| compound | space group | system | method | remark | result | measured |
|---|---|---|---|---|---|---|
| NbN | I41md | - | MACE-MPA-0+D3(BJ) (machine-learned potential) | - | volume 10.8 A^3/atom | NbN (Fm-3m): volume = 10.52 Å³/atom (diffraction) |
| monoclinic NiPtGe$_{2}$ | P2$_{1}$/m, monoclinic | (010) slab, film thickness 3.6 Å | DFT (PBEsol) | - | work function 4.94 eV | - |
| monoclinic GaAl$_{5}$P$_{2}$As$_{3}$Sb | Cm, monoclinic | - | SCAN | - | directionally averaged hole effective mass (harmonic mean) 0.300 mₑ | - |
| alpha-quartz SiO2 | P3121 | (0001) surface, 7.3 Å film | MACE-MPA-0 (machine-learned potential) | - | surface energy per unit area 2.20 J/m² | SiO2 (quartz, P3121): mean surface energy = 0.78 J/m² (powder) |
| monoclinic Ni$_{3}$Pd$_{2}$ | C2/m, monoclinic | (100) slab, film thickness 11.2 Å | r2SCAN meta-GGA | - | net spin moment 0.63 Bohr magnetons per atom | - |
| tetragonal ordered Hf$_{0.5}$Zr$_{0.5}$O$_{2}$ | I$\bar{4}$m2, tetragonal | (100) slab, film thickness 6.0 Å | DFT (PBE) | doubtful: it includes the strain energy of another functional's geometry | surface energy per unit area 0.94 J/m² | - |
| FeB | Cmcm | - | DFT (PBEsol) | - | net spin moment 0.70 Bohr magnetons per atom | FeB (FeB type, Pnma): saturation moment per atom = 0.56 μB (bulk magnetic measurements) |
| monoclinic TaNb$_{2}$TiC$_{4}$ | P2/m, monoclinic | - | r2SCAN+D3(BJ)-ATM+SOC | - | mean density of states in a window of roughly ±0.4 eV centred on E$_{F}$ 0.324 states/eV per atom | - |
| TiAu3 | I4/mmm | - | DFT (PBE) | - | net spin moment 0.08 Bohr magnetons per atom | - |
| Cu3Au-type Pt$_{3}$V | - | - | LDA (VWN) | - | net spin moment 0.31 Bohr magnetons per atom | saturation moment per atom = 0.0253 μB (Cu3Au type, atomically ordered) |
| monoclinic MoW$_{2}$Si$_{6}$ | C2/m, monoclinic | substitutional Ni impurity at the Si site (NiSi) (next to 2 Mo, 5 Si and 3 W), sublattice concentration 1/30 | r2SCAN+rVV10 | doubtful: it includes the strain energy of another functional's geometry | substitution energy E$_{sub}$ 1.66 eV | - |
| rock-salt SnAs | Fm-3m | neutral Sn-on-As antisite, 32-atom cell | SCAN | - | mean density of states in a window of roughly ±0.4 eV centred on E$_{F}$ 0.353 states/eV per atom | - |